DFT results

Crystal	Symmetry	System	Theory	Atomic volume [Å^3/atom]	experiment
InBN₂	R32, No. 155	-	rev-vdW-DF2	12.9	-
Y-Ni compound YNi₃	Pm3̄m, No. 221	-	PET-OMat-S (machine-learned potential)	14.2	YNi3 (R-3m): volume 14.57 Å³/atom (diffraction)
CoNi₃Si₈ (cobalt nickel silicide)	Pmmm, No. 47	-	GGA-PBEsol	12.8	-
ordered Si₀.₅Ge₀.₅	P3m1, No. 156	-	PET-OMat-S (machine-learned potential)	22.0	-
4H-SiC	P63mc	started as P63mc	GGA-PBE	10.5	SiC (R3m): volume 10.33 Å³/atom (diffraction)
GeSi₂C₂	R3m, No. 160	P = 0.5 GPa	rev-vdW-DF2	12.6	-
LiBiO₃ (lithium bismuth oxide)	R3̄c, No. 167	P = 2.5 GPa	SevenNet-l3i5 (machine-learned potential)	12.3	-
Lu	P6₃/mmc, No. 194	biaxial ε∥ = +2%, (0001) plane	optB88-vdW	28.8	unstrained Lu (P63/mmc): volume 29.69 Å³/atom (diffraction)
tausonite (SrTiO₃)	-	-	optB88-vdW	12.2	volume 11.85 Å³/atom (diffraction)
ordered Si₀.₅Sn₀.₅	P6₃mc, No. 186	-	r²SCAN	27.2	-
Ga₆AlAs₇ (gallium aluminum arsenide)	R3m, No. 160	-1.5% uniaxial strain parallel to [11̄00]	GGA-PBEsol	22.5	-
Ta-Fe compound TaFe	Cmmm, No. 65	-	GGA-PBEsol	14.2	-
Ga₂AlAs₂Sb	Cm, No. 8	-1.5% uniaxial strain parallel to [001]	GGA-PBE	25.5	-
LiNbF₃ (lithium niobium fluoride)	R3̄, No. 148	-	GGA-PBE	11.1	-
InGa2Sb3	Imm2	-	GGA-PBE	32.1	-
rocksalt LaSe	-	-	GGA-PBEsol	27.3	volume 27.82 Å³/atom (diffraction)